| compound | space group | system | functional | remark | result | measured |
|---|---|---|---|---|---|---|
| Ba3Hf2TaNbO12 | Cmme | - | HSE | - | total magnetic moment per atom 0.0 μ_B/atom | - |
| rhombohedral Sb2Se3 | - | - | r2SCAN+D4 | - | formation enthalpy -0.3 eV atom⁻¹ | Sb2Se3 (Pnma): formation enthalpy = -127.9 kJ/mol (powder, 298.15 K, direct-synthesis block calorimetry) |
| Mo6Re | #12 | - | r²SCAN | - | mass per unit volume 11.64 g/cm^3; decomposition energy (negative if stable) 32 meV per atom; atomization energy per atom 5.88 eV atom⁻¹; DOS at EF 0.60 per eV per atom | - |
| NiMnFeNbO6 | #146 | - | r2SCAN+rVV10 | - | calculated electronic band gap 1.0 eV | - |
| CaAlCrO4(100) surface | #62 | - | r²SCAN | - | surface energy 1.8 J/m² | - |
| monoclinic Mo8O23 | #13 | - | r2SCAN+U | - | calculated electronic band gap 0.2 eV | - |
| PbTeO3 | P41 | - | HSE | - | calculated electronic band gap 3.8 eV | - |
| FeTi3TaO10 | #43 | - | r2SCAN+U | - | formation enthalpy -3.0 eV atom⁻¹ | - |
| BeAl2GeO6 | Pnma | - | r²SCAN | - | calculated electronic band gap 5.0 eV | - |
| La5Y3O12(111) surface | #199 | - | r²SCAN | - | surface energy 0.8 J/m² | - |
| Ba2SrTi2O7(001) surface | #139 | - | r2SCAN+rVV10 | - | surface energy 0.6 J/m² | - |
| Ho2ScHfB8 | #191 | - | r²SCAN | - | mass per unit volume 8.15 g/cm^3; decomposition energy (negative if stable) 5 meV per atom; DOS at EF 0.25 per eV per atom | - |
| NaCa3Zr4N8 | R-3m | - | r²SCAN | - | mean atomic volume 13 Å3/atom | - |
| Ni2IrGa3(10-10) surface | #164 | spin polarization neglected | r²SCAN | - | vacuum work function 4.5 eV | - |
| tetragonal gamma-LiAlO2 | - | neutral O vacancy defect (VO), under oxygen-rich conditions | r²SCAN | - | E_f 6.8 eV | - |
| Ag2MgSiSe3S | #8 | - | a search for surface states (r2SCAN) | - | calculated band gap of the surface at the semilocal level 1.36 eV | - |
| Na3BiO4 | #13 | - | r2SCAN+rVV10 | - | mass per unit volume 5.59 g/cm^3; decomposition energy (negative if stable) -76 meV per atom; atomization energy per atom 3.74 eV atom⁻¹ | - |
| ordered PbMg0.5Zn3.5SnO4(001) surface | #1 | - | RPBE | relaxed again to a volume 11% larger than its try's | RPBE-calculated adsorption energy E_ads for OH 0.37 eV | - |
| TmPt4In | F-43m | - | r²SCAN | - | bulk modulus K 184 GPa | - |
| CsRh4GeSiAs | #47 | - | r²SCAN | - | formation enthalpy -0.7 eV atom⁻¹ | - |
| MgCdBe2S4 | P21 | - | r²SCAN | - | shear modulus μ 35 GPa; Young's modulus 91 GPa | - |
| GdGa18B5N24 | #1 | - | HSE | - | calculated electronic band gap 3.3 eV | - |
| ordered K0.5Li0.5YGeS3 | #11 | - | GGA-PBEsol | - | formation enthalpy -1.3 eV atom⁻¹ | - |
| Ag3Br4 | #166 | - | r2SCAN+rVV10 | - | mass per unit volume 6.10 g/cm^3; decomposition energy (negative if stable) 36 meV per atom; atomization energy per atom 2.57 eV atom⁻¹; DOS at EF 1.07 per eV per atom | - |
| BaCaTh2O6 | P-3m1 | - | r²SCAN | - | total magnetic moment per atom 0.0 μ_B/atom | - |
| Hf6Sn3C4 | #187 | - | r²SCAN | - | mean atomic volume 17 Å3/atom | - |
| Ca2CrTc2O12 | #60 | - | r²SCAN | - | formation enthalpy -2.1 eV atom⁻¹ | - |
| Nb2VAl(110) surface | #225 | - | r2SCAN+rVV10 | - | surface energy 2.3 J/m² | - |
| Ga4Al5Sb9 | #5 | - | r2SCAN+rVV10 | - | shear modulus μ 33 GPa; Young's modulus 84 GPa | - |
| BiGe7O15F(-111) surface | #1 | - | r²SCAN | - | surface energy 0.7 J/m² | - |
| Mg2ZnN2 | Ibam | (101) surface | r²SCAN | - | surface energy 1.3 J/m² | - |
| Ba22PbHgW8O48 | #2 | - | r2SCANh | - | formation enthalpy -2.8 eV atom⁻¹ | - |